InAu₂Si₃ in P4̄m2, #115 by r2SCAN => atomic volume 19.5 Å³ per atom
Be₄SO₃ in Amm2, #38, -2% equibiaxial strain in (001) by optB86b-vdW => atomic volume 8.7 Å³ per atom
NaAlH2 in Cmcm by PBEsol => atomic volume 15.3 Å³ per atom
B12SiC in R3m by PBEsol => atomic volume 7.9 Å³ per atom
Cu₆AuGe in P6̄m2, #187 by r2SCAN => atomic volume 12.7 Å³ per atom
graphite (C) in P63/mmc by rVV10 => atomic volume 8.9 Å³ per atom; vs experiment: volume 8.82 Å³/atom (diffraction)
WNa₂OCl₅ in I4mm, #107 by MACE-MPA-0 (machine-learned potential) => atomic volume 29.6 Å³ per atom
Ga₂Te₃ in I4₁md, #109, +1.5% equibiaxial strain in (001) by optPBE-vdW => atomic volume 37.4 Å³ per atom
GaNi₂ in I4/mcm, #140, at 8 GPa by LDA => atomic volume 11.1 Å³ per atom
VMnGa in I4mm by HSE06 => atomic volume 12.4 Å³ per atom
ZnRh₂Hf in Immm, #71 by SOGGA11 => atomic volume 15.6 Å³ per atom
SrGeSe2 in Cm by LAK => atomic volume 30.1 Å³ per atom
TaP in I41md by WC => atomic volume 15.6 Å³ per atom
InAl3P2Sb2 in P-4m2 by AM05 => atomic volume 26.0 Å³ per atom
AlPd₂Y in P6₃/mmc, #194, at 9 GPa by HSE06 => atomic volume 17.5 Å³ per atom
SnMgF₆ in P312, #149 by PBEsol+D3(BJ) => atomic volume 12.3 Å³ per atom
ZnMgBa in P4/nmm, #129 by PBEsol => atomic volume 29.9 Å³ per atom
Au3Cu2 in Immm by SevenNet-0 (machine-learned potential) (remark: doubtful: it relaxed to a cell whose proportions differ from the given one's by over 8%) => atomic volume 15.7 Å³ per atom
Bi₂Mg₂Sr in P3̄m1, #164 by PET-MAD-S 1.6 (machine-learned potential) => atomic volume 32.4 Å³ per atom
GaInAsSb in P4mm, #99 by r2SCAN+SOC => atomic volume 26.0 Å³ per atom
HfGeO4 in Cmmm by r2SCAN => atomic volume 10.9 Å³ per atom; vs experiment: HfGeO4 (I41/a): volume 10.34 Å³/atom (diffraction)
Ga₂AlPd₃O₆ in C2/m, #12 by HSE06 => atomic volume 10.9 Å³ per atom
TaZrSi₂ in P2₁/m, #11 by LDA => atomic volume 15.7 Å³ per atom
RbPN₂ in Fd3̄m, #227 by PBEsol => atomic volume 13.1 Å³ per atom